ThSb (Pm-3m), (110) surface, 8.1 Å film by DFT (r2SCAN) -> surface energy per unit area 0.78 J m⁻²
M'-O4TaY (P2/c, no. 13), Ir_Y center, 1/4 substitution by r²SCAN+D3(BJ)+SOC -> substitution energy E_sub 10.07 eV
S8VZr3 (R-3m, no. 166), freestanding sheet, 2 ML by DFT (LDA) -> electronic density of states near the Fermi level (within about 0.2 eV) 0.388 states/eV per atom, spin polarisation in the vicinity of the Fermi level 97.90 %, maximum local spin moment 1.169 μB
Ca5Bi3 (P63/mcm), neutral Ca-on-Bi antisite, 32-atom cell by DFT-PBEsol -> electronic density of states near the Fermi level (within about 0.4 eV) 0.444 states/eV per atom
AgPt5 (Cmmm, no. 65) by PET-OMAD-S (machine-learned potential) -> G_VRH 59.74 GPa, Hill Young's modulus EH 165.2 GPa, Hill-averaged Poisson ratio 0.382, polycrystalline P-wave velocity 3.982 km s⁻¹, S-wave velocity of the polycrystalline material 1.739 km s⁻¹, Debye temperature ΘD from the average sound velocity 236.1 K
Al8AsP7 (Amm2, no. 38), Hg_Al center (site 6 of 6), 1/16 substitution by v2-sregTM -> computed maximum gap around the Fermi energy 1.379 eV, computed energy gap between occupied and unoccupied states 0.000 eV
PS3Sn (R-3, no. 148) by r²SCAN+rVV10 -> atomic volume 24.0 Å^3/atom; vs observed: PS3Sn (P21/c): volume 22.66 Å³/atom (diffraction)
Al3Co2 (R-3m, no. 166), (10-11) facet, t_film = 7.1 Å by DFT-PBEsol -> electronic density of states near the Fermi level (within about 0.2 eV) 0.935 states/eV per atom, spin polarisation in the vicinity of the Fermi level -28.96 %, maximum local spin moment 1.088 μB
LuPb2 (I4/mmm), (101) surface, 14.5 Å film by DFT (r2SCAN) -> workfunction 3.91 eV
AlC2Zr3 MAX phase, Mn_Zr center (6-fold site), 1/18 substitution by HISS -> electronic density of states near the Fermi level (within about 0.4 eV) 0.213 states/eV per atom
Cd2Hg2S5Zn (I-4m2, no. 119), (100) facet, t_film = 8.1 Å by HSEsol -> electron affinity (EA) 4.26 eV
S3SbSc4 (P63/mmc, no. 194), neutral V_Sc center (next to 6 S), 48-atom supercell, elemental reference states by hybrid DFT (HSE06) (remark: doubtful: it includes the strain energy of another functional's geometry) -> defect formation energy 0.84 eV